Simulation summary

tetragonal BiAsO4 (bismuth arsenate) (I41/a, No. 88) | DFT-PBEsol (remark: without LO-TO splitting) | highest zone-center phonon frequency 780 cm-1
NbPt2 (Immm) | PET-MAD-S 1.6 (machine-learned potential) (remark: without LO-TO splitting) | highest zone-center phonon frequency 188 cm-1
orthorhombic In7N3As3Sb (Imm2, No. 44), -0.8% [001] uniaxial strain | DFT-PBEsol (remark: without LO-TO splitting) | highest zone-center phonon frequency 482 cm-1
MgZnK2F6 (Fm-3m) | DFT-HSE06 (remark: without LO-TO splitting) | highest zone-center phonon frequency 516 cm-1
VZn3 (P63/mmc) | DFT-PBEsol (remark: without LO-TO splitting) | highest zone-center phonon frequency 288 cm-1
rhombohedral Cu2TeI6 (R-3, No. 148) | PET-MAD-S 1.6+D3(BJ) (machine-learned potential) (remark: without LO-TO splitting) | highest zone-center phonon frequency 182 cm-1
orthorhombic ordered Nb0.5Ta0.5Mo2 (Cmmm, No. 65), +1.5% [100]/[001] shear strain | DFT-PBEsol (remark: without LO-TO splitting) | highest zone-center phonon frequency 271 cm-1
Cu2InGa (P4/mmm), on the lattice of Ir2InGa | DFT-HSE06 (remark: without LO-TO splitting) | highest zone-center phonon frequency 169 cm-1
tetragonal TaNbCu3Al3 (P4mm, No. 99), -1.5% biaxial strain parallel to (001) | PET-OMAD-S (machine-learned potential) (remark: without LO-TO splitting) | highest zone-center phonon frequency 365 cm-1
tetragonal Hf3Se2 (I4/mmm, No. 139), +1.5% [110] uniaxial strain, lateral dimensions fixed | HSE06+D3(BJ) (remark: without LO-TO splitting) | highest zone-center phonon frequency 218 cm-1
tetragonal CoAg7 (I4/mmm, No. 139) | DFT-PBEsol (remark: not the ground state; without LO-TO splitting) | highest zone-center phonon frequency 194 cm-1
tetragonal ZrV3N4 (I4/mmm, No. 139) | PET-MAD-S 1.6 (machine-learned potential) (remark: without LO-TO splitting) | highest zone-center phonon frequency 634 cm-1
monoclinic Si6GeCSn4 (C2, No. 5), +1.2% biaxial strain parallel to (001) | DFT-PBEsol (remark: without LO-TO splitting) | highest zone-center phonon frequency 570 cm-1
cubic Zn3SnO (Pm-3m, No. 221) | DFT-r2SCAN (remark: without LO-TO splitting) | highest zone-center phonon frequency 247 cm-1
tetragonal Sr3AsIBr2 (P4/mmm, No. 123) | HSEsol (remark: without LO-TO splitting) | highest zone-center phonon frequency 163 cm-1
2H-copper aluminum oxide, at a pressure of 12 GPa | DFT-PBEsol (remark: without LO-TO splitting) | highest zone-center phonon frequency 888 cm-1; vs experiment: CuAlO2 (delafossite, R-3m) at ambient pressure: highest zone-centre phonon 767 cm⁻¹ (powder, Raman spectroscopy)
Sc2GeSe (P63/mmc) | DFT-r2SCAN (remark: without LO-TO splitting) | highest zone-center phonon frequency 298 cm-1
rhombohedral ordered Si0.5Ge0.125Sn0.375 (R3, No. 146) | DFT-PBEsol (remark: without LO-TO splitting) | highest zone-center phonon frequency 351 cm-1
trigonal Ba2ZnF6 (P-3m1, No. 164) | DFT-r2SCAN (remark: without LO-TO splitting) | highest zone-center phonon frequency 452 cm-1
beta-Sn (I41/amd), +1% uniaxial strain along [100] | SevenNet-l3i5 (machine-learned potential) (remark: without LO-TO splitting) | highest zone-center phonon frequency 105 cm-1; vs experiment: unstrained Sn (beta-Sn, body-centred tetragonal, I41/amd): highest zone-centre phonon 125.1 cm⁻¹ (300 K, Raman scattering)
cubic MgTiPtCu (F-43m, No. 216) | SOGGA11 (remark: without LO-TO splitting) | highest zone-center phonon frequency 292 cm-1
monoclinic K2YBiS4 (P2/m, No. 10), +0.75% [100] uniaxial strain | PET-OMAD-S (machine-learned potential) (remark: without LO-TO splitting) | highest zone-center phonon frequency 258 cm-1
orthorhombic InAl2Bi3 (Imm2, No. 44) | PET-OMat-S (machine-learned potential) (remark: without LO-TO splitting) | highest zone-center phonon frequency 263 cm-1
hexagonal LuCuO2 (P63/mmc, No. 194) | DFT-r2SCAN (remark: without LO-TO splitting) | highest zone-center phonon frequency 743 cm-1